Calculated properties

Crystal	Space group	System	Functional	Remark	Result	experiment
ordered Si₀.₅Sn₀.₅	P3m1	biaxially strained by -1.5% in the (0001) plane, cell otherwise fixed	DFT (LDA)	-	effective mass of electrons 0.20 mₑ	-
MgS2	R-3m	started as C2/m	revPBE+D4	-	lowest optical phonon frequency at Γ (imaginary shown as negative) 169.8 cm⁻¹	-
Sn2Ge5Si5	P3m1	-	GFN1-xTB (tight binding)	without LO-TO splitting	top zone-centre optical mode 385 cm⁻¹	-
ordered Mg₀.₆Cd₀.₄O	Immm	biaxially strained by +3% in the (001) plane, cell otherwise fixed	DFT (PBEsol)	-	average nearest-neighbor distance 2.186 Å; min. Cd–1NN distance 2.291 Å; longest Cd–X distance (X = first-shell neighbor) 2.422 Å	-
NbSiC2	P3m1	-	PET-OMat-S (machine-learned potential)	without LO-TO splitting	top zone-centre optical mode 778 cm⁻¹	-
PbFCl-type SrFCl	-	-2.4% (001) biaxial strain	DFT (PBEsol)	-	calculated lowest direct bandgap 5.635 eV	-
delta-TiCu	P4/mmm	-	DFT (PBE)	-	ρλ perpendicular to the c-axis 4.803 10⁻¹⁶ Ω m²; c-axis resistivity–mean free path product 7.334 10⁻¹⁶ Ω m²	-
ordered Cd₀.₂₅Zn₀.₇₅O	Cm	P = 12 GPa	DFT (r2SCAN)	-	effective mass of electrons 0.15 mₑ	-
NbWMo₂S₈	Pmm2	[100] axis strained by -3%, remaining dimensions unchanged	DFT (PBE)	doubtful	density of states within about 0.4 eV of the Fermi energy 0.234 states/eV per atom	-
TiMoSe₂S₂	P-6m2	-3% (0001) biaxial strain	PBE+D3(BJ)	-	strain component in the direction normal to (0001) 1.629 %	-
Mg₂Bi	Fm-3m	-	MACE-MPA-0 (machine-learned potential)	doubtful: the cell is unstable against strain in DFT	elastic constant C11 10.77 GPa; elastic constant C12 20.30 GPa; elastic constant C44 -12.54 GPa	-
BaB₂ZrO₆	R-3	-	DFT (r2SCAN)	-	volume per atom 13.2 Å^3/atom	BaB2ZrO6 (R3c): volume 13.07 Å³/atom (diffraction)
CuTe₂I	P2₁/c	strained +2.25% in shear between [001] and [010]	PBEsol+D3(BJ)	-	harmonic average of the effective mass of holes over crystal directions 0.756 mₑ	-
ordered Ge₀.₅Si₀.₅O₂	Fmmm	-	revPBE	-	effective mass of electrons 0.57 mₑ	-
CuPt-type In₀.₅Ga₀.₅As	-	-	DFT (LDA)	-	VRH shear modulus G 33.51 GPa; E_VRH 85.66 GPa; elastic constant C11 112.8 GPa; elastic constant C12 41.62 GPa; elastic constant C13 35.82 GPa; elastic constant C33 127.6 GPa	-
Ni6GeSi	P4/mmm	-3% biaxial strain in the (001) plane	PET-OMAD-S (machine-learned potential)	-	E(ε) − E(0) 21.92 meV atom⁻¹; ⟨σ∥⟩ (tension positive) -11.70 GPa	-
TiO₂	P3₂21	[1-100] axis strained by +1.6%, remaining dimensions unchanged	GFN1-xTB (tight binding)	-	E(ε) − E(0) 1.075 meV atom⁻¹; uniaxial stress (+ tensile, − compressive) 1.271 GPa	-
BaCaPd₄Sb₄	I4/mmm	-	DFT (r2SCAN)	-	formation energy from the elements -0.70 eV atom⁻¹	-
YAl₃O₆	R3	-	GLLB-SC	-	calculated lowest direct bandgap 8.604 eV	-
NbAlN₂	P-3m1	+2.4% (0001) biaxial strain	DFT (r2SCAN)	-	density of states within about 0.2 eV of the Fermi energy 0.274 states/eV per atom; mean magnitude of the group velocity on the Fermi surface 4.468 10⁵ m/s; E(ε) − E(0) 21.66 meV atom⁻¹; ⟨σ∥⟩ (tension positive) 14.20 GPa	-
LaSc₂S₄Br	P4/mmm	strained +4.5% in shear between [001] and [100]	DFT (PBE)	-	harmonic average of the effective mass of holes over crystal directions 0.624 mₑ; E(ε) − E(0) 1.238 meV atom⁻¹; τ 0.299 GPa	-
rocksalt HfN	-	[001] axis strained by -3%, remaining dimensions unchanged	DFT (PBE)	-	average nearest-neighbor distance 2.199 Å; min. Hf–1NN distance 2.199 Å; longest Hf–X distance (X = first-shell neighbor) 2.267 Å	-
Ag₂S	P2₁2₁2₁	-	DFT (r2SCAN)	-	volume per atom 18.3 Å^3/atom	Ag2S (P21/c): volume 18.93 Å³/atom (diffraction)
half-Heusler ScAuSn	F-43m	+1.5% uniaxial strain along [001]	DFT (PBEsol)	doubtful: the gap is so narrow that the bands may be crossed or inverted	calculated lowest direct bandgap 1.310 eV	-
Al₄P₂AsSb	Pmm2	[001] axis strained uniaxially by +3%	GFN1-xTB (tight binding)	-	E(ε) − E(0) 3.625 meV atom⁻¹; uniaxial stress (+ tensile, − compressive) 1.815 GPa	-
ordered NiGe₀.₅Si₀.₅	P2₁	-	DFT (LDA)	-	density of states within about 0.2 eV of the Fermi energy 0.387 states/eV per atom	-
Cs₃Bi₂Br₉ perovskite	-	[1-100] axis strained uniaxially by +1.5%	DFT (PBEsol)	-	harmonic average of the effective mass of holes over crystal directions 1.165 mₑ; E(ε) − E(0) 0.359 meV atom⁻¹; uniaxial stress (+ tensile, − compressive) 0.199 GPa	-
LiGaTe₂	R3m	in the unit cell of LiInTe₂	DFT (PBE)	doubtful	VRH shear modulus G 6.75 GPa; E_VRH 17.28 GPa; elastic constant C11 29.01 GPa; elastic constant C12 18.79 GPa; elastic constant C13 4.33 GPa; elastic constant C33 16.45 GPa	-
Sc₂ZrN₂S₂	P-6m2	in the unit cell of In₂ZrN₂S₂	DFT (PBE)	-	lowest optical phonon frequency at Γ (imaginary shown as negative) -181.5 cm⁻¹	-
NbWAsP₃	Cm	-	PET-OMAD-S (machine-learned potential)	-	volume per atom 15.6 Å^3/atom	-
PtNi₃Si₄	P2₁	-	DFT (PBE)	-	volume per atom 13.1 Å^3/atom	-
MgCd₂CoO₄	P3m1	-	MACE-MPA-0 (machine-learned potential)	not the ground state	VRH shear modulus G 26.31 GPa; E_VRH 72.61 GPa; elastic constant C11 136.9 GPa; elastic constant C12 78.81 GPa; elastic constant C13 76.25 GPa; elastic constant C33 174.8 GPa	-